{"formula": "PdAg5", "sg": "Cmmm", "case": "+1.6% biaxial strain in the (100) plane", "xc": "DFT-r2SCAN", "remark": "without LO-TO splitting", "maximum zone-center phonon frequency (no LO-TO splitting) [1/cm]": 167}
{"formula": "Pt3Ga", "sg": "Pm-3m", "case": "with the lattice vectors of Pt3Pb", "xc": "BEEF-vdW", "remark": "without LO-TO splitting", "maximum zone-center phonon frequency (no LO-TO splitting) [1/cm]": 115}
{"formula": "Li2Ta2SeS3", "sg": "P3m1", "case": "+0.75% strain applied along the [1-100] axis", "xc": "DFT-PBEsol", "remark": "without LO-TO splitting", "maximum zone-center phonon frequency (no LO-TO splitting) [1/cm]": 450}
{"formula": "Ge5STe4", "sg": "C2/m", "xc": "SevenNet-l3i5 (machine-learned potential)", "remark": "without LO-TO splitting", "maximum zone-center phonon frequency (no LO-TO splitting) [1/cm]": 159}
{"formula": "MoPt3", "sg": "Pmmn", "case": "(100) in-plane biaxial strain of -0.8%", "xc": "DFT-PBEsol", "remark": "without LO-TO splitting", "maximum zone-center phonon frequency (no LO-TO splitting) [1/cm]": 204}
{"formula": "ZrWFe2", "sg": "P4/mmm", "xc": "DFT-HSE06", "remark": "doubtful; without LO-TO splitting", "maximum zone-center phonon frequency (no LO-TO splitting) [1/cm]": 233}
{"formula": "Ca2Co4B4ON", "sg": "Cmmm", "xc": "DFT-PBEsol", "remark": "without LO-TO splitting", "maximum zone-center phonon frequency (no LO-TO splitting) [1/cm]": 1202}
{"formula": "FeSb2", "sg": "I4/mcm", "xc": "DFT-HSE06", "remark": "without LO-TO splitting", "maximum zone-center phonon frequency (no LO-TO splitting) [1/cm]": 173, "observed": "FeSb2 (orthorhombic Pnnm): highest zone-centre phonon 276.9 cm⁻¹ (single crystal, 5 K, infrared reflectance)"}
{"formula": "Hg2Zn3SSe4", "sg": "R3m", "case": "(11-20) in-plane biaxial strain of +2.4%", "xc": "PET-OMAD-S (machine-learned potential)", "remark": "without LO-TO splitting", "maximum zone-center phonon frequency (no LO-TO splitting) [1/cm]": 291}
{"formula": "HfPdCuSi2", "sg": "I-4m2", "xc": "vdW-DF-cx", "remark": "without LO-TO splitting", "maximum zone-center phonon frequency (no LO-TO splitting) [1/cm]": 558}
{"formula": "TiCoRhCu", "sg": "F-43m", "xc": "MACE-MPA-0 (machine-learned potential)", "remark": "without LO-TO splitting", "maximum zone-center phonon frequency (no LO-TO splitting) [1/cm]": 221}
{"formula": "BaMgGa2Al", "sg": "I-4m2", "xc": "DFT-PBEsol", "remark": "without LO-TO splitting", "maximum zone-center phonon frequency (no LO-TO splitting) [1/cm]": 243}
{"formula": "Zn3Al", "sg": "Pm-3m", "xc": "DFT-PBEsol", "remark": "without LO-TO splitting", "maximum zone-center phonon frequency (no LO-TO splitting) [1/cm]": 242}
{"formula": "CuSc2InN", "sg": "P4/mmm", "xc": "N12", "remark": "without LO-TO splitting", "maximum zone-center phonon frequency (no LO-TO splitting) [1/cm]": 427}
{"formula": "RbNa2CuO2", "sg": "Pnnm", "xc": "DFT-PBEsol", "remark": "without LO-TO splitting", "maximum zone-center phonon frequency (no LO-TO splitting) [1/cm]": 656}
{"formula": "gamma-TiCu", "sg": "P4/nmm", "case": "[100]–[001] shear strain: +1.5%", "xc": "DFT-r2SCAN", "remark": "without LO-TO splitting", "maximum zone-center phonon frequency (no LO-TO splitting) [1/cm]": 313}